Computed values

When CrO4P (Imma) is measured, the volume is 11.74 Å³/atom (diffraction). At the DFT (r2SCAN) level, β-CrO4P (remark: not the ground state) shows a mean atomic volume of 10.3 Å^3/atom.